Simulation summary

- inverse spinel MgIn2S4 in Imma: hybrid DFT (HSE06) formation energy per atom -1.0 eV per atom
- RbNaP2O6 in P1: r2SCAN+rVV10 formation energy per atom -2.4 eV per atom
- MoO3 in Cc: r2SCAN+rVV10 volume 16 A^3/atom [measured: MoO3 (Pnma): volume 12.69 Å³/atom (diffraction)]
- LiSr2SbO in P4/mmm: DFT (r2SCAN) volume 23 A^3/atom
- Hg2SiO4 in Fddd: an optimally tuned hybrid (PBE-based) tuned short-range exact-exchange admixture 26.9 %, spread of the Wannier function used for tuning 0.91 Å²
- SbOCl in C2/m: DFT (r2SCAN) ε_elec from r2SCAN 4.34
- Al3AsS6 in R3: DFT (r2SCAN) formation energy per atom -0.9 eV per atom
- K4OCl2 in C2/m: DFT (r2SCAN) formation energy per atom -1.7 eV per atom
- VTcO6 in P1: hybrid DFT (HSE06) computed minimum direct band gap 1.98 eV
- CsNb(PO4)2 in P21/m, gap: G0W0: the Bethe-Salpeter equation (on r2SCAN's bands) BSE-calculated electron–hole binding energy of the lowest-lying spin-singlet exciton 1.291 eV, first bright exciton energy above S1 53 meV, offset above S1 of the lowest singlet exciton that is not optically dark 53 meV, total oscillator strength density of the lowest-lying bright exciton 0.26 per nm³, oscillator strength of the first bright exciton along its strongest polarization direction 0.8 per nm³, exciton singlet–triplet splitting 301.5 meV
- CsRbMg2H6 in Fm-3m: DFT (r2SCAN) total magnetic moment per atom 0.0 μ_B/atom
- PdTe2 in P-3m1: vdW-DF-cx volume 24 A^3/atom [measured: volume 23.90 Å³/atom (113 K, diffraction)]
- tetragonal zircon BiVO4 in I41/amd, gap: own, wavelength: 589, thickness: 500: r2SCAN with independent particles and r2SCAN's gap, at 589 nm index of refraction at λ = 589 nm (if hν is below the direct bandgap) 2.58, Δn at 589 nm (for hν < direct Eg) 0.383
- KAuS in Pmma: DFT (r2SCAN) theoretical density 5.32 g/cm3, energy above the lowest-energy combination of other phases 41 meV/atom, cohesive energy per atom 3.25 eV per atom
- BaHfS3 in P63mc: DFT (r2SCAN) volume 26 A^3/atom
- CsBr4Cl in Pnma: r2SCAN+rVV10 computed EP at the smallest direct gap 0.00 eV
- L12 ZrRh3: DFT (r2SCAN) theoretical density 10.95 g/cm3, energy above the lowest-energy combination of other phases -113 meV/atom, cohesive energy per atom 6.24 eV per atom, electronic DOS g(EF) 0.81 per eV per atom
- Pb2SiO4 in R3: DFT (r2SCAN) theoretical density 6.38 g/cm3, energy above the lowest-energy combination of other phases 74 meV/atom [measured: Pb2SiO4 (P2/m): density 7600 kg/m³]
- Na2SnBi in P4/mmm: r2SCAN+rVV10 ratio of the two largest principal plasma energies (smaller/larger) 1
- Lu2O2ICl in P4mm: DFT (r2SCAN) splitting between the top two valence bands at the VBM 1.27 eV, smallest vertical gap to the next band up among states near the conduction band edge 0.78 eV, smallest energy separation to the next band among states near the valence band maximum 1.09 eV, mean intralayer effective mass of holes with the r²SCAN functional 0.47 mₑ
- GaAl2AsS3 in Pmm2: r2SCAN+rVV10 formation energy per atom -0.9 eV per atom
- Cs2AlAs3O12 in R-3m: DFT (r2SCAN) maximum local moment m_max 0.36 μB, μ0M 0.20 T, abs(P(EF)) 100 %, ferromagnetic stabilization energy relative to the lowest competing magnetic order 8 meV per magnetic atom
- MnPdAs2 in P-3m1: r2SCAN, from the Fermi surface average plasma frequency ωp 4.60 eV
- SrHBr in P4/nmm: r2SCAN+rVV10, averaged at 300 K average hole effective mass 0.92 mₑ